Calculated properties

Q: What does DFT-PBEsol give for perovskite CaTiO₃ (#62) (-1% strain applied along the [001] axis)?
A: The volume is 10.9 Å³ per atom.
In experiments on unstrained CaTiO3 (Pnma), the volume is 11.18 Å³/atom (diffraction).

Q: What does PET-OMat-S (machine-learned potential) give for orthorhombic FeCoPtNi (#47) (-2% strain applied along the [010] axis)?
A: The volume is 12.3 Å³ per atom.